Computed values

Experiment gives unstrained BaZr0.5Sn0.5O3 (alloy, Pm-3m) a band gap of 4.2 eV (UV-vis diffuse reflectance at room temperature).
Q: What does HSE06@PBE give for Ba2ZrSnO6 (space group P4/mmm) (-2.4% biaxial strain in the (110) plane)?
A: The calculated band gap is 5.6 eV.

Task: estimate the GGA-PBE result for NaLiSiH6 (space group F-43m) (-0.5% uniaxial strain parallel to [111]) (remark: without LO-TO splitting).
Answer: highest zone-center phonon 1901 cm⁻¹

Task: estimate the GGA-PBEsol result for Ga4Sb3As (space group P-43m) (-2% uniaxial strain along [001]).
Answer: density of states within about 0.2 eV of the Fermi level 0.020 states/eV per atom, energy relative to the unstrained cell 2.066 meV/atom and uniaxial stress, positive in tension -1.159 GPa

In the lab, In0.5Ga0.5N (alloy, wurtzite, P63mc) shows a band gap of 1.75 eV (film, 295 K, optical absorption).
Task: estimate the B3LYP result for InGaN2 (indium gallium nitride) (space group R-3m).
Answer: calculated smallest direct gap 2.044 eV

Q: What does GFN1-xTB (tight binding) give for Ge2C3 (space group R3m) (-1% (0001) biaxial strain)?
A: The volume is 11 Å³ per atom.

Q: What does MACE-MPA-0 (machine-learned potential) give for Mg3CoF8 (space group Cmmm) (-1% biaxial strain in the (100) plane)?
A: The energy relative to the unstrained cell is 1.704 meV/atom and the mean in-plane stress, positive in tension is -2.387 GPa.

Q: What does PET-OMat-S (machine-learned potential) give for Ge3Sn2SiN8 (space group Pm) (+2% uniaxial strain parallel to [100])?
A: The energy relative to the unstrained cell is 2.560 meV/atom and the uniaxial stress, positive in tension is 3.085 GPa.

Task: estimate the GGA-PBEsol result for Nb5P6 (niobium phosphide) (space group P63/mcm) (+1.5% (0001) biaxial strain).
Answer: strain normal to the (0001) plane -1.274 %

Q: What does r2SCAN+D3(BJ)-ATM give for CdI2-type PtSe2 (+1.2% uniaxial strain parallel to [1-100]) (remark: doubtful: it relaxed to a cell whose proportions differ from the given one's by over 8%)?
A: The density of states within about 0.2 eV of the Fermi level is 0.093 states/eV per atom, the energy relative to the unstrained cell is 1.244 meV/atom and the uniaxial stress, positive in tension is 1.477 GPa.

Experiment gives CoFe (Pm-3m) an ordered moment of 2.9 μB (for Fe).
Task: estimate the GGA-PBEsol result for CoFe (space group Cmme).
Answer: density of states within about 0.2 eV of the Fermi level 1.074 states/eV per atom, mean Fermi velocity 2.740 10⁵ m/s, spin polarisation near the Fermi level -63.08 % and largest spin moment on one atom 2.545 μB

Task: estimate the r²SCAN result for AlB2N2P (space group P3m1).
Answer: lowest optical phonon at the zone centre (negative if imaginary) 209.6 cm⁻¹

Q: What does GGA-PBEsol give for the Ru-Mo-Al compound RuMo2Al (space group Fm-3m) (remark: doubtful: the cell is unstable against strain in DFT)?
A: The elastic constant C11 is 202.2 GPa, the elastic constant C12 is 256.4 GPa and the elastic constant C44 is 84.15 GPa.